Q: What does AM05 give for Tl2Au2Se3S (Amm2) (-1.2% uniaxial strain along [010])?
A: The density of states within about 0.2 eV of the Fermi level is 0.082 states/eV per atom.

Q: What does DFT-HSE06 give for Cu2CdSnSeS3 (Cm)?
A: The hole mass (harmonic mean over directions) is 0.328 m_e and the energy of mixing from Cu2CdSnSe4 and Cu2CdSnS4 in the I-42m structure is 3.233 meV/atom.

Q: What does DFT-PBEsol give for FeB-type ZrGe?
A: The formation energy is -0.91 eV/atom.

Q: What does DFT-HSE06 give for monoclinic Al4NPBi2 (Pm)?
A: The computed band gap is 0.00 eV.

Q: What does DFT-r2SCAN give for tetragonal RhNb3 (P4/mmm)?
A: The formation energy is -0.26 eV/atom.

Task: estimate the DFT-HSE06 result for orthorhombic CdCa2O3 (Immm).
Answer: density 4.899 g/cm³, mean distance to the nearest neighbour 2.381 Å, lattice constant a 3.386 Å, lattice constant b 4.781 Å, lattice constant c 10.08 Å and mean distance from the Ca site to its 6 nearest neighbours 2.384 Å

Q: What does AM05 give for tetragonal Al3PSb2 (I-4m2) (+1% (110) biaxial strain)?
A: The computed band gap is 0.75 eV.

Task: estimate the DFT-r2SCAN result for cubic CuNiTe (F-43m) (P = 10 GPa).
Answer: density of states within about 0.2 eV of the Fermi level 0.449 states/eV per atom and mean Fermi velocity 6.826 10⁵ m/s

Task: estimate the DFT-PBEsol result for tetragonal Y2La3Ag (P4/mmm).
Answer: bulk modulus 39 GPa

Q: What does DFT-PBEsol give for trigonal MoVC (P31m)?
A: The volume is 11.4 Å³/atom.

Task: estimate the DFT (LDA) result for cubic PbNiRuCd (F-43m).
Answer: formation energy 0.29 eV/atom

Task: estimate the r²SCAN+rVV10 result for tetragonal AlAs (P4/nmm).
Answer: computed smallest direct gap 0.779 eV
As measured, AlAs (zincblende, F-43m) has a smallest direct gap of 2.95 eV (300 K).

Task: estimate the DFT-r2SCAN result for rhombohedral PbGeSi3 (R3m).
Answer: formation energy 0.24 eV/atom

Task: estimate the HISS+SOC result for rhombohedral Sn5S4Se (R-3m) (cell parameters taken from Pb5S4Se).
Answer: computed band gap 0.00 eV
Measurements on SnS0.8Se0.2 (alloy, orthorhombic, Pnma) find a smallest direct gap of 1.2 eV (film, UV-Vis transmission).

Q: What does HISS give for tetragonal GaMnGe (P4/nmm) (-1.2% (100) biaxial strain)?
A: The computed band gap is 0.00 eV.

Task: estimate the r²SCAN0 result for trigonal TlKS (P3m1) (cell parameters taken from RbTlS).
Answer: computed band gap 3.04 eV

Q: What does r²SCAN+SOC give for Cu2HgPbS4 (I-42m) (at 1 GPa)?
A: The density of states within about 0.2 eV of the Fermi level is 0.211 states/eV per atom.

Task: estimate the DFT-PBEsol result for alpha-cristobalite GeO2 (P4_12_12).
Answer: formation energy -1.65 eV/atom
In experiments on GeO2 (phase not stated), the formation enthalpy is -580 kJ/mol (298 K).

Task: estimate the DFT-HSE06 result for cubic GaPtTiLi (F-43m).
Answer: electron effective mass 3.73 m_e

Q: What does HSE06+BSE give for triclinic GaKF3 (P-1)?
A: The binding energy of the lowest direct exciton is 1.857 eV, the energy of the lowest bright exciton is 4.589 eV and the refractive index at 589 nm with excitons is 1.630.

Q: What does PET-MAD-S 1.6 (machine-learned potential) give for tetragonal Al2Ti6C (P4/mmm)?
A: The bulk modulus is 126 GPa.

Task: estimate the r²SCAN+D3(BJ)-ATM result for monoclinic BiYLaSe (Cm).
Answer: density of states within about 0.4 eV of the Fermi level 0.431 states/eV per atom

Q: What does HSE12 give for trigonal Mo2TaSiC4 (P3m1)?
A: The density of states within about 0.2 eV of the Fermi level is 0.092 states/eV per atom.

Q: What does optB86b-vdW give for HfNiCuIn (F-43m)?
A: The formation energy is -0.33 eV/atom.